First-principles data

- CrB-type WB, +1.2% uniaxial strain along [010]: PET-OMat-S (machine-learned potential) cell volume per atom 10.5 Å^3/atom [experiment: unstrained WB (I41/amd): volume 10.27 Å³/atom (diffraction)]
- hexagonal TiPdAl intermetallic (space group P6<sub>3</sub>/mmc, hexagonal): DFT-r2SCAN mean density of states in a window of roughly ±0.2 eV centred on E<sub>F</sub> 0.707 states/eV per atom
- In2Al2SeTe3 (space group P3m1): rMS-RPBEl computed VBM–CBM gap 0.61 eV
- monoclinic CuAu<sub>7</sub>Ag<sub>2</sub> intermetallic (space group C2, monoclinic): DFT-r2SCAN density 16.25 g/cm³, mean distance to the closest neighbouring atom 2.831 angstrom, cell parameter a 5.008 angstrom, lattice parameter b 14.43 angstrom, unit cell dimension c 5.007 angstrom, conventional unit cell angle β 110.6 degrees